First-principles data

Formula  Space group  System  Functional  Remark  Result  measured
Sn4C3Ge  No. 156  biaxially strained by -1.2% in the (11-20) plane  rev-vdW-DF2  -  unit-cell edge length a 3.684 Å; lattice parameter c 12.62 Å; volumetric mass density 6.462 g/cc; mean nearest-neighbour distance 2.245 Å; minimum distance from C to its nearest neighbors 2.190 Å; maximum first-shell C–neighbour separation r_max 2.249 Å  -
PdPtFe2  No. 25  nonmagnetic calculation  DFT (PBEsol)  -  unit-cell edge length a 3.668 Å; lattice constant b 3.694 Å; lattice parameter c 10.98 Å; volumetric mass density 13.84 g/cc; mean nearest-neighbour distance 2.531 Å  -
ZrHfBa2N4  No. 99  -  DFT (PBEsol)  -  unit-cell edge length a 4.127 Å; lattice parameter c 8.358 Å; volumetric mass density 7.005 g/cc; mean nearest-neighbour distance 2.223 Å  -
1T-HfSe2  -  biaxially strained by +2% in the (0001) plane  PBE+D3(BJ)  -  unit-cell edge length a 3.790 Å; lattice parameter c 6.016 Å; volumetric mass density 7.464 g/cc; mean nearest-neighbour distance 2.684 Å; minimum distance from Se to its nearest neighbors 2.684 Å; maximum first-shell Se–neighbour separation r_max 2.684 Å  unstrained HfSe2 (P-3m1): density 7.46 g/cm³; unstrained HfSe2 (octahedral coordination, P-3m1): a = 3.748, c = 6.159 Å
RuPtInSb  Cm  +2.4% biaxial strain in the (001) plane  DFT (r2SCAN)  -  unit-cell edge length a 13.27 Å; lattice constant b 4.381 Å; lattice parameter c 5.506 Å; volumetric mass density 11.11 g/cc; mean nearest-neighbour distance 2.694 Å; minimum distance from In to its nearest neighbors 2.710 Å  -
Co6MoNb  No. 187  uniaxial strain ∥ [11-20]: -3.6%  DFT (PBE)  -  unit-cell edge length a 5.135 Å; lattice parameter c 4.146 Å; volumetric mass density 9.760 g/cc; mean nearest-neighbour distance 2.430 Å; minimum distance from Nb to its nearest neighbors 2.474 Å; maximum first-shell Nb–neighbour separation r_max 2.589 Å  -
β-SnF2  -  -  rev-vdW-DF2  doubtful  unit-cell edge length a 4.736 Å  a = 4.989, b = 5.139, c = 8.478 Å (powder, diffraction, on the paper's own axes)
InNbS2Se2  Pm  +0.75% uniaxial strain along [001]  PBE+D3(BJ)  -  unit-cell edge length a 5.789 Å; lattice constant b 3.571 Å; lattice parameter c 6.703 Å; volumetric mass density 5.154 g/cc; mean nearest-neighbour distance 2.522 Å; minimum distance from Se to its nearest neighbors 2.646 Å  -
hexagonal WC  -  -  DFT (PBEsol)  -  unit-cell edge length a 2.898 Å; lattice parameter c 2.828 Å; volumetric mass density 15.81 g/cc; mean nearest-neighbour distance 2.191 Å  a = 2.906, c = 2.839 Å (α, hexagonal), density 15630 kg/m³ (298 K)
DyMn6In6  Immm  -  DFT (PBE)  -  unit-cell edge length a 5.468 Å; lattice constant b 9.415 Å; lattice parameter c 9.445 Å  -
Si2CGe  No. 160  biaxially strained by +3% in the (0001) plane  DFT (PBE)  -  unit-cell edge length a 3.664 Å; lattice parameter c 17.59 Å; volumetric mass density 3.429 g/cc; mean nearest-neighbour distance 2.082 Å; minimum distance from C to its nearest neighbors 1.911 Å; maximum first-shell C–neighbour separation r_max 2.206 Å  -
NbAlO4  No. 115  pressurized to 12 GPa  DFT (PBEsol)  -  unit-cell edge length a 3.332 Å; lattice parameter c 4.976 Å; volumetric mass density 5.526 g/cc; mean nearest-neighbour distance 1.885 Å; ⟨dNN⟩ (Al site, 4-fold coordination) 1.880 Å  -
La3Si2  No. 127  pressurized to 3 GPa  DFT-LDA  -  unit-cell edge length a 7.671 Å; lattice parameter c 4.261 Å; volumetric mass density 6.264 g/cc; mean nearest-neighbour distance 2.816 Å; minimum distance from La to its nearest neighbors 3.108 Å; maximum first-shell La–neighbour separation r_max 3.142 Å  La3Si2 (P4/mbm) at ambient pressure: a = 7.87, c = 4.5 Å, density 5.633 g/cm³ (X-ray)
Bi2MnO4  No. 130  -  PBE+U  -  unit-cell edge length a 8.873 Å; lattice parameter c 5.975 Å  -
NiPdCo2Ge4  No. 6  biaxially strained by +1.5% in the (001) plane  DFT (PBEsol)  -  unit-cell edge length a 5.478 Å; lattice constant b 3.410 Å; lattice parameter c 5.889 Å; volumetric mass density 8.656 g/cc; mean nearest-neighbour distance 2.349 Å; minimum distance from Co to its nearest neighbors 2.273 Å  -
Mo5WN6  No. 12  uniaxial strain ∥ [010]: +1%  DFT (PBEsol)  -  unit-cell edge length a 14.67 Å; lattice constant b 2.855 Å; lattice parameter c 5.647 Å; volumetric mass density 10.50 g/cc; mean nearest-neighbour distance 2.154 Å; minimum distance from W to its nearest neighbors 2.148 Å  -